Q: What does rVV10 give for an atomically thin sheet of Ag2TcBr6 in R-3, rhombohedral (2-layer stack)?
A: The density of states within about 0.2 eV of the Fermi energy is 1.137 states/eV per atom.

Q: What does DFT (r2SCAN) give for Sc6N5 in C2/m, monoclinic?
A: The density of states within about 0.4 eV of the Fermi energy is 0.202 states/eV per atom.

Q: What does hybrid DFT (HSE06) give for a neutral Pb antisite on the Br site (next to 3 Pb) in a sheet of CaPb2Br6 (27 atoms per supercell) (remark: doubtful)?
A: The CBM depth below vacuum is 4.35 eV.

Q: What does PET-OMat-S (machine-learned potential) give for ordered Ba1.5Sr2.5CaZn in Imm2, orthorhombic?
A: The formation enthalpy is -0.05 eV per atom.

Q: What does hybrid DFT (HSE06) give for Co2PtNi3(0001) in R-3m, rhombohedral (thickness t = 6.2 Å) (remark: doubtful: it includes the strain energy of another functional's geometry)?
A: The γ_surf is 1.14 J m-2.

Task: estimate the SG4 result for Ba3Ta2TiO9 in P-3m1, trigonal.
Answer: average volume per atom 13.2 Å3/atom

Task: estimate the DFT (PBEsol) result for TaWGe in P31m, trigonal.
Answer: density of states within about 0.4 eV of the Fermi energy 0.404 states/eV per atom

Q: What does PBEsol+U+SOC give for TbRu2P2 in I4/mmm, tetragonal?
A: The net magnetization is 1.21 μ_B/atom.

Q: What does DFT (PBEsol) give for the (010) surface plane of lanthanum orthoniobate (LaNbO4) in Cmc2_1, orthorhombic (thickness t = 14.6 Å)?
A: The calculated electronic band gap is 2.86 eV.
Measurements on bulk LaNbO4 (monoclinic fergusonite, C2/c) find a band gap of 4.35 eV (powder, UV-vis diffuse reflectance).

Q: What does hybrid DFT (HSE06) give for a (010)-oriented film of Co2Ni3As2 (~11 Å thick, indexed on the ordered crystal's axes, outermost Co replaced by Mn) (remark: doubtful: the cells may be in different spin or electronic states, so their differences needn't come from the stated change)?
A: The E_vac − EF is 3.57 eV.

Task: estimate the vdW-DF2 result for a neutral Cs vacancy in Cs2ZrO3 in Cmcm (36-atom cell, from the pure elements) (remark: doubtful: it includes the strain energy of another functional's geometry).
Answer: ΔEf 3.37 eV

Task: estimate the DFT-LDA result for N incorporated on the O sublattice (site 2 of 3) in KLaTi2O6 in P4/mmm, tetragonal (4.17% N substitution).
Answer: calculated largest energy gap near the Fermi level 1.038 eV and calculated gap between the highest occupied and lowest unoccupied levels 0.000 eV

Task: estimate the hybrid DFT (HSE06) result for InSnBr3(10-11) in R-3, rhombohedral (thickness t = 12.8 Å) (remark: doubtful: it includes the strain energy of another functional's geometry).
Answer: γ_surf 0.08 J m-2

Task: estimate the hybrid DFT (HSE06) result for N incorporated on the O sublattice in CsRbSn2O3 in R-3m, rhombohedral (substitution level 1/12).
Answer: calculated largest energy gap near the Fermi level 0.849 eV, calculated gap between the highest occupied and lowest unoccupied levels 0.378 eV, net spin magnetic moment per cell 1 μB and maximum local spin moment 0.269 μB

Task: estimate the hybrid DFT (HSE06) result for Y4RhNi(001) in C2/c, monoclinic (thickness t = 5.0 Å) (remark: doubtful: it includes the strain energy of another functional's geometry).
Answer: γ_surf 0.95 J m-2

Q: What does r2SCAN+rVV10 give for a neutral vacancy on the Zn sublattice (site 4 of 5) in ordered ZnS0.5Se0.375Te0.125 in Pmm2, orthorhombic (32 atoms per supercell) (remark: doubtful: the moment doesn't fit the electron count, so bands are partly filled on this k-mesh)?
A: The net spin magnetic moment per cell is 1.426 μB and the maximum local spin moment is 0.301 μB.

Q: What does hybrid DFT (HSE06) give for ZrAuGe2 in P4/mmm, tetragonal?
A: The density of states within about 0.4 eV of the Fermi energy is 0.340 states/eV per atom.

Q: What does DFT (PBEsol) give for In3GaTeSeS2 in Pm?
A: The bulk modulus K is 29 GPa.

Q: What does DFT (r2SCAN) give for Zn incorporated on the Cu sublattice (site 3 of 3) in Pt6Cu5Al in C2/m, monoclinic (substitution level 1/15)?
A: The lattice parameter a is 3.953 angstrom, the b lattice parameter is 11.84 angstrom, the c-axis lattice parameter is 6.967 angstrom, the avg. dopant–NN distance (12 neighbors) is 2.687 angstrom and the volume change per atom is 0.303 %.

Task: estimate the DFT (PBEsol) result for ordered SnS0.75Se0.75Te0.5 in Pm, monoclinic.
Answer: density of states within about 0.4 eV of the Fermi energy 0.228 states/eV per atom

Q: What does DFT (PBEsol) give for Na2TlAs(010) in P2_1/m, monoclinic (thickness t = 9.1 Å) (remark: doubtful: the gap is so narrow that the bands may be crossed or inverted)?
A: The calculated minimum direct band gap is 0.284 eV.

Task: estimate the HSEsol result for Sr2SnS3(001) in C2/c, monoclinic (thickness t = 15.9 Å).
Answer: CBM depth below vacuum 1.44 eV

Q: What does PBEsol+DMFT give for NbGeTe4 in Cmc2_1, orthorhombic?
A: The largest paramagnetic-state d-shell local moment at long times is 0.143 μB, the maximum short-time (τ = 0) d-shell moment is 1.744 μB and the quasi-particle mass in units of the bare band mass is 1.056.

Q: What does SevenNet-l3i5 (machine-learned potential) give for Pt2Co2SiGe in P4mm?
A: The formation enthalpy is -0.45 eV per atom.

Task: estimate the hybrid DFT (HSE06) result for ordered Ba0.5Ca1.5AuO2Cl in Pm, monoclinic.
Answer: bulk modulus K 54 GPa

Q: What does hybrid DFT (HSE06) give for trilithium vanadate (Li3VO4) in P2/c, monoclinic?
A: The formation enthalpy is -2.38 eV per atom.

Task: estimate the DFT (PBEsol) result for vanadium incorporated on the Mo sublattice in HfMoN2 in P-6m2, hexagonal (12.5% V substitution).
Answer: density of states within about 0.4 eV of the Fermi energy 0.441 states/eV per atom

Q: What does DFT (PBEsol) give for the (10-10) surface of Mg6MnGa2 in P-62m (13.9 Å film) (remark: not the ground state)?
A: The γ_surf is 0.82 J m-2.

Task: estimate the r2SCAN+SOC result for Sr4Sb2N(100) in I4/mmm, tetragonal (thickness t = 12.6 Å) (remark: doubtful: it includes the strain energy of another functional's geometry).
Answer: γ_surf 0.67 J m-2

Q: What does r2SCAN+rVV10 give for CrPtNi3(100) in C2/m, monoclinic (thickness t = 12.7 Å)?
A: The density of states within about 0.2 eV of the Fermi energy is 1.386 states/eV per atom.

Q: What does DFT (PBEsol) give for Al4PAs3 in P3m1?
A: The bulk modulus K is 76 GPa.

Q: What does hybrid DFT (HSE06) give for a (110)-oriented film of Ti4IrCu (~8 Å thick, outermost Cu replaced by Au)?
A: The net magnetization is 0.24 μ_B/atom.